When HfTi2Pd (P4mm) is calculated with r2SCAN, the plasma frequency is 4.06 eV, the rms Fermi velocity is 3.49 ×10⁵ m/s, the resistivity times mean free path is 10.9 ×10⁻¹⁶ Ω m², the lowest plasma frequency is 2.80 eV, the highest plasma frequency is 4.56 eV and the resistivity times mean free path along best axis is 8.71 ×10⁻¹⁶ Ω m².
When C8H8NO9Pr (P-1, triclinic) is calculated with r²SCAN+rVV10 (remark: 4f levels left out), the gap slope with pressure is 7.8 meV/GPa, the theoretical gap slope with log volume is -0.23 eV, the theoretical least direct gap slope with log volume is 0.03 eV and the hydrostatic bulk modulus is 29.5 GPa.
When Pd2NiMg2Sc5 (P4/mbm, tetragonal) is calculated with r2SCAN, the interband ε2 (0.5 eV) is 88, the interband ε2 (0.75 eV) is 50, the interband ε2 (1 eV) is 33, the interband ε2 (1.25 eV) is 23, the interband ε2 (1.5 eV) is 21 and the interband ε2 (2 eV) is 17.
We ran r²SCAN+U on U5O12Cl (Pmma, orthorhombic) and found that its electrons per atom (filled shells, Cl 3p) is 5.3 and its band centre from the valence band top (filled shells, Cl 3p) is -2.95 eV.
We ran r²SCAN+U+rVV10 on Mn2PbBr6 (C2/m, monoclinic) and found that its electron mass within layers is 1.1 m_e, its electron density of states mass is 2.2 m_e, its effective density of conduction states at 300 K is 7.9e+19 per cm³, its distance to the next conduction band of its spin is 0.00 eV, its hole mass is 1.5 m_e and its hole mass within layers is 1.8 m_e.
We ran r2SCAN on ScIrIn2 (Cmcm) and found that its mean interband ε2 from 800 to 2500 nm is 23.
We ran r2SCAN on SnPb2O4 (P42/mbc, tetragonal) and found that its electron mass (in the ab plane) is 0.34 m_e and its electron mass (along c) is 0.36 m_e.
When Al3Y3Ge2 (Cmcm, orthorhombic) is calculated with r2SCAN, the permittivity at 633 nm (ε1) is 5.0 and the permittivity at 633 nm (ε2) is 23.
When V5WMn6 (Cmmm) is calculated with r2SCAN, the states at Fermi level with spin-orbit coupling is 0.66 per eV per atom and the cohesive energy with spin-orbit coupling is 4.31 eV/atom.
In the lab, CrLiO2 (R-3m) shows a volume of 8.76 Å³/atom (diffraction). We ran r²SCAN+U on CrLiO2 (Fd-3m, cubic) and found that its volume is 8.7 Å³/atom.
When OsCdCa2O6 (R3, rhombohedral) is calculated with r2SCAN, the field gradient Vzz (Cd) is 4.28 ×10²¹ V/m² and the field gradient's asymmetry (Cd) is 0.00.
We ran r²SCAN+U on VFeO4 (Imma, orthorhombic) and found that its mean Bader charge (Fe) is 2.00 e, its mean Bader charge (V) is 2.33 e and its mean Bader charge (O) is -1.08 e.
When CeLa3K3S8 (R-3m, rhombohedral) is calculated with r²SCAN+rVV10 shifted to the HSE06 gap, the refractive index at 589 nm (across c) is 2.32 and the refractive index at 589 nm (along c) is 2.08.
We ran r²SCAN+U on CaLaMn2O6 (Pmn21) and found that its electrons per atom (filled shells, La 5d) is 1.2, its band centre from the Fermi level (filled shells, La 5d) is -4.07 eV, its electrons per atom (filled shells, La 4f) is 0.2, its band centre from the Fermi level (filled shells, La 4f) is -3.04 eV, its electrons per atom (filled shells, Mn 3d) is 4.8 and its band centre from the Fermi level (filled shells, Mn 3d) is -4.57 eV.
We ran r²SCAN+U on PuTlKBr6 (P-31c, trigonal) and found that its electrons per atom (filled shells, K 3p) is 6.0, its band centre from the valence band top (filled shells, K 3p) is -12.25 eV, its electrons per atom (filled shells, Tl 6s) is 2.0, its band centre from the valence band top (filled shells, Tl 6s) is -3.46 eV, its electrons per atom (filled shells, Tl 6p) is 0.7 and its electrons per atom (filled shells, Pu 6d) is 2.3.
We ran r2SCAN on AuNb2Ti (P4mm, tetragonal) and found that its interband ε2 (0.5 eV) is 108, its interband ε2 (0.75 eV) is 68, its interband ε2 (1 eV) is 49, its interband ε2 (1.25 eV) is 36, its interband ε2 (1.5 eV) is 36 and its interband ε2 (2 eV) is 23.
When Sc4BSe3 (Cmmm, orthorhombic) is calculated with r2SCAN, the field gradient Vzz (B) is -0.13 ×10²¹ V/m², the field gradient's asymmetry (B) is 0.55, the quadrupole coupling size (B) is 0.124 MHz and the highest NQR line (B) is 0.065 MHz.
We ran r2SCAN on PdHfMg (P4/nmm, tetragonal) and found that its theoretical band gap with spin-orbit coupling is 0.00 eV.
We ran r2SCAN on GaAgCuSc (F-43m, cubic) and found that its reflectance (450 nm) is 42 %, its reflectance (550 nm) is 57 %, its reflectance (633 nm) is 55 % and its reflectance (650 nm) is 54 %.
When AlZnIrLa (R3m, rhombohedral) is calculated with r2SCAN, the permittivity at 633 nm (ε1) is -6.6 and the permittivity at 633 nm (ε2) is 11.
When Mn3Ni3S8 (R-3m, rhombohedral) is calculated with r2SCAN, the site moments (Mn) is 3.28 μB.
We ran r²SCAN+rVV10 on C13H12ClNO (P-1, triclinic) and found that its electrons per atom (filled shells, C 2p) is 2.8, its band centre from the valence band top (filled shells, C 2p) is -4.97 eV, its electrons per atom (filled shells, H 1s) is 0.6, its band centre from the valence band top (filled shells, H 1s) is -6.02 eV, its electrons per atom (filled shells, O 2p) is 4.7 and its band centre from the valence band top (filled shells, O 2p) is -4.95 eV.
We ran r2SCAN on Al5AgPtSr (Imm2, orthorhombic) and found that its states at the Fermi level per eV per atom of its element (Sr 4d) is 0.26, its states at the Fermi level per eV per atom of its element (Pt 5d) is 0.16, its states at the Fermi level per eV per atom of its element (Ag 4d) is 0.050 and its states at the Fermi level per eV per atom of its element (Al 3p) is 0.24.
We ran r2SCAN on AuMoV (C2/m, monoclinic) and found that its volume is 15.8 Å³/atom.
We ran r2SCAN on DyNi12B6 (R-3m) and found that its states at the Fermi level is 0.47 per eV per atom.
We ran r²SCAN + spin-orbit coupling on Nb2Te9 (P-1, triclinic) and found that its valence spin splitting is 0.00 meV, its valence spin splitting coefficient α is 0.00 eV Å, its conduction spin splitting is 0.00 meV and its conduction spin splitting coefficient α is 0.00 eV Å.
When TlCs2GeCl5 (Cmc21, orthorhombic) is calculated with r²SCAN+rVV10, the band centre from the valence band top (filled shells, Ge 4s) is -6.01 eV, the electrons per atom (filled shells, Ge 4p) is 1.6, the electrons per atom (filled shells, Cl 3p) is 5.5 and the band centre from the valence band top (filled shells, Cl 3p) is -2.38 eV.
When Ag4Cu5 (I4/mmm, tetragonal) is calculated with r2SCAN, the mean Bader basin volume (Cu) is 11.8 Å³ and the mean Bader basin volume (Ag) is 16.9 Å³.
We ran r2SCAN on Fe12SiB5 (Immm) and found that its net moment is 1.51 μB/atom.
When Pt2MoSi3 (Pmc21, orthorhombic) is calculated with r2SCAN, the wavelength (dip in reflectance) is 510 nm and the reflectance (dip in reflectance) is 43 %.
When Sn2Al3PdSc3 (P-62m, hexagonal) is calculated with r2SCAN, the reflectance (450 nm) is 44 %, the reflectance (550 nm) is 48 %, the reflectance (633 nm) is 56 % and the reflectance (650 nm) is 55 %.
We ran r2SCAN on Au2PtMg6 (Immm, orthorhombic) and found that its permittivity at 633 nm (ε1) is -19 and its permittivity at 633 nm (ε2) is 12.